{"compound": "trigonal Cu2LaO4Y", "space_group": "P-3m1, #164", "system": "(11-20)-oriented surface, d_slab = 7.3 Å", "method": "HISS+SOC", "theoretical lowest direct band-gap energy E_dir [eV]": 3.938}
{"compound": "hexagonal LiO2Ta", "space_group": "P6_3/mmc, #194", "method": "HSE06", "theoretical lowest direct band-gap energy E_dir [eV]": 2.697, "harmonic average of the effective mass of holes over crystal directions [m0]": 0.634}
{"compound": "orthorhombic ordered In0.8Al0.2P0.2Sb0.8", "space_group": "Imm2, #44", "method": "HISS", "theoretical lowest direct band-gap energy E_dir [eV]": 0.727}
{"compound": "rhombohedral AsInSeZn", "space_group": "R3m, #160", "system": "(11-20)-oriented surface, d_slab = 16.7 Å", "method": "rVV10", "theoretical lowest direct band-gap energy E_dir [eV]": 0.624}
{"compound": "Y2Sc2CSn2", "space_group": "I4/mmm", "system": "(001) surface, 15.5 Å film", "method": "HSE06", "remark": "doubtful: the run may have ended in a false, metastable or unconverged electronic or spin state", "theoretical lowest direct band-gap energy E_dir [eV]": 0.288}
{"compound": "tetragonal ordered Sn0.5Ge0.25Si0.25", "space_group": "I-42d, #122", "system": "(1 1 0)-oriented surface, H-passivated thin film, t = 4.3 Å", "method": "PBEsol", "theoretical lowest direct band-gap energy E_dir [eV]": 1.891}
{"compound": "monoclinic Al2In3NP4", "space_group": "Cm, #8", "system": "(0 1 0)-oriented surface, d_slab = 7.8 Å", "method": "HSE12+SOC", "theoretical lowest direct band-gap energy E_dir [eV]": 2.583}
{"compound": "Sn2O3", "space_group": "R-3", "system": "sheet, 1 layer", "method": "SOGGA", "theoretical lowest direct band-gap energy E_dir [eV]": 3.133}
{"compound": "orthorhombic B2NP", "space_group": "Pmn2_1, #31", "system": "(1 0 0)-oriented surface, d_slab = 7.2 Å", "method": "GW (G0W0 from PBEsol)", "theoretical lowest direct band-gap energy E_dir [eV]": 3.416}
{"compound": "tetragonal CdSb2Sn", "space_group": "I-42d, #122", "system": "(1 1 0)-oriented surface, d_slab = 13.8 Å", "method": "PBEsol", "theoretical lowest direct band-gap energy E_dir [eV]": 0.429}
{"compound": "monoclinic ordered InAs0.2Sb0.8", "space_group": "Cm, #8", "system": "(0 1 0)-oriented surface, d_slab = 9.1 Å", "method": "HSE06", "theoretical lowest direct band-gap energy E_dir [eV]": 1.369}
{"compound": "orthorhombic ordered Cd0.8Zn0.2S0.8Te0.2", "space_group": "Imm2, #44", "system": "(1 0 0)-oriented surface, d_slab = 8.3 Å", "method": "HSE03", "theoretical lowest direct band-gap energy E_dir [eV]": 1.609}
{"compound": "cubic zinc polonide", "space_group": "F-43m, #216", "system": "(1 1 0)-oriented surface, d_slab = 11.1 Å", "method": "HSE06", "theoretical lowest direct band-gap energy E_dir [eV]": 1.354}
{"compound": "hexagonal C3CoN3Sr3", "space_group": "P6_3/m, #176", "system": "(0001)-oriented surface, d_slab = 10.7 Å", "method": "GAM", "remark": "doubtful: the gap is so narrow that the bands may be crossed or inverted", "theoretical lowest direct band-gap energy E_dir [eV]": 0.352}
{"compound": "monoclinic ordered Cd0.5Hg0.5Se", "space_group": "Cm, #8", "system": "(0 1 0)-oriented surface, d_slab = 4.3 Å", "method": "HISS", "theoretical lowest direct band-gap energy E_dir [eV]": 2.547}
{"compound": "orthorhombic gallium sesquioxide", "space_group": "Pbcn, #60", "system": "(1 0 0)-oriented surface, d_slab = 11.0 Å", "method": "r²SCAN+D3(BJ)", "theoretical lowest direct band-gap energy E_dir [eV]": 3.020, "observed": "bulk Ga2O3 (β, C2/m): smallest direct gap = 4.9 eV (ARPES)"}
{"compound": "monoclinic As2B4PSb", "space_group": "Cm, #8", "system": "(0 1 0)-oriented surface, d_slab = 8.5 Å", "method": "TPSS", "theoretical lowest direct band-gap energy E_dir [eV]": 0.742}
{"compound": "orthorhombic BrGaS", "space_group": "Pmn2_1, #31", "method": "HISS+SOC", "theoretical lowest direct band-gap energy E_dir [eV]": 3.879}
{"compound": "triclinic BF6InSr", "space_group": "P1, #1", "method": "vdW-DF", "theoretical lowest direct band-gap energy E_dir [eV]": 3.144}
{"compound": "GaSeF", "space_group": "Pnnm", "method": "rev-vdW-DF2", "theoretical lowest direct band-gap energy E_dir [eV]": 2.368}
{"compound": "monoclinic BiSb3Te6", "space_group": "Pm, #6", "system": "nanosheet, 2-layer", "method": "PBE0@PBE", "theoretical lowest direct band-gap energy E_dir [eV]": 1.303, "observed": "bulk BiSb3Te6 (alloy, R-3m): band gap = 0.17 eV (FTIR absorption edge)"}
{"compound": "tetragonal Ag2BInS4", "space_group": "I-4, #82", "system": "(1 0 0)-oriented surface, d_slab = 11.1 Å", "method": "HSE06", "theoretical lowest direct band-gap energy E_dir [eV]": 2.429}
{"compound": "monoclinic GeMg2O8Si2", "space_group": "C2/m, #12", "system": "(0 0 1)-oriented surface, d_slab = 22.9 Å", "method": "optB88-vdW", "theoretical lowest direct band-gap energy E_dir [eV]": 2.482}
{"compound": "AuBr3K", "system": "(100)-oriented slab, ≈11-Å-thick layer with the outermost Br substituted by Cl, indices in the ordered crystal's lattice basis", "method": "HSE06", "theoretical lowest direct band-gap energy E_dir [eV]": 0.842}
{"compound": "wurtzite cadmium(II) telluride", "system": "(10-10)-oriented surface, d_slab = 7.9 Å", "method": "r²SCAN", "theoretical lowest direct band-gap energy E_dir [eV]": 1.799, "observed": "CdTe (P63mc): band gap = 1.47 eV (film, UV-Vis absorption)"}
{"compound": "rhombohedral AuBi2Cs3Rb2", "space_group": "R-3m, #166", "method": "HSE06", "theoretical lowest direct band-gap energy E_dir [eV]": 1.284}
{"compound": "Ge4Si", "space_group": "I41/amd", "system": "(101) surface, 11.8 Å film, hydrogen-capped", "method": "r²SCAN+rVV10+SOC", "theoretical lowest direct band-gap energy E_dir [eV]": 1.052, "observed": "Si0.2Ge0.8 (hexagonal (lonsdaleite, 2H) random alloy, P63/mmc): band gap = 0.57 eV (nanostructure, 4 K, photoluminescence)"}
{"compound": "orthorhombic Cd2MgO3", "space_group": "Cmc2_1, #36", "system": "(1 0 0)-oriented surface, d_slab = 10.5 Å", "method": "sX-LDA", "theoretical lowest direct band-gap energy E_dir [eV]": 2.261}
{"compound": "tetragonal ordered BaSe0.5Te0.5", "space_group": "P4/mmm, #123", "method": "r²SCAN", "theoretical lowest direct band-gap energy E_dir [eV]": 2.126}
{"compound": "tetragonal ordered Si0.5Ge0.5", "space_group": "P4_122, #91", "system": "(0 0 1)-oriented surface, H-passivated thin film, t = 9.7 Å", "method": "HSE06", "theoretical lowest direct band-gap energy E_dir [eV]": 1.924}
{"compound": "tetragonal ordered Mg0.4Cd0.2Zn0.4Se", "space_group": "I-4m2, #119", "method": "HISS", "theoretical lowest direct band-gap energy E_dir [eV]": 2.844}
{"compound": "monoclinic lithium platinate", "space_group": "C2/m, #12", "method": "HISS", "theoretical lowest direct band-gap energy E_dir [eV]": 4.803, "observed": "band gap = 2.3 eV (UV-visible reflectance)"}